Simulation summary

[r²SCAN] mullite-type Bi2Al4O9: volume = 11.9 Å³ per atom [experimental value: volume = 11.91 Å³/atom (300 K, diffraction)]
[HSE] NbI5Cl6 (P-1): computed band gap = 1.93 eV
[GGA-PBEsol] LiThSb2 (P4/nmm): phonon-limited resistivity at 300 K along the best direction = 16.04 μΩ cm, ratio of the highest to the lowest resistivity by direction = 4.10, phonon-limited resistivity at 77 K by Ziman's formula = 3.76 μΩ cm, rise of the phonon-limited resistivity with temperature at 300 K = 0.36 % per K, Drude lifetime of the electrons at 300 K = 18.9 fs, plasma energy in PBEsol = 3.47 eV
[HSE06, on the structure from r2SCAN, of the electrons alone, at long wavelengths] NaZnZr2F11 (C2/m): refractive index in HSE06 = 1.459, birefringence in HSE06 = 0.015
[r²SCAN] CsBH4 (P4/nmm): energy of formation = -0.46 eV per atom [experimental value: CsBH4 (Fm-3m): formation enthalpy = -264 kJ/mol (298 K)]
[r2SCAN with independent particles and HSE06's gap, where absorption reaches 1 per μm] strontium zinc oxide (Pnma): photon energy at which absorption reaches 1 per μm = 3.90 eV
[r²SCAN] LiGeBr3 (P1): net moment = 0.00 μB per atom
[r²SCAN] Y3V2N6 (I4/mmm): resistivity at 300 K of a square wire 8 nm wide in r2SCAN = 52.2 μΩ cm
[r2SCAN+D4] BiCdO2I (Cmcm) (remark: without LO-TO splitting): top optical phonon = 552 cm⁻¹
[r²SCAN] orthorhombic strontium uranate: computed band gap = 2.34 eV
[r²SCAN] BeZnSn2Sb4 (I-4): energy of formation = -0.07 eV per atom
[r²SCAN] Pt5TlAs (P4/mmm): volume = 16.7 Å³ per atom
[GGA-PBEsol] Pt2CuZn (Fm-3m): resistivity at 300 K of a square wire 8 nm wide, with spin-orbit coupling = 28.8 μΩ cm
[linear response in PBEsol] MoH (P6_3/mmc): electron-phonon coupling λ = 0.49
[HSE] NaPbLaSe3 (Cmcm): volume = 28.8 Å³ per atom
[r2SCAN+D4] zavaritskite (BiOF) (P4/nmm) (remark: without LO-TO splitting): top optical phonon = 539 cm⁻¹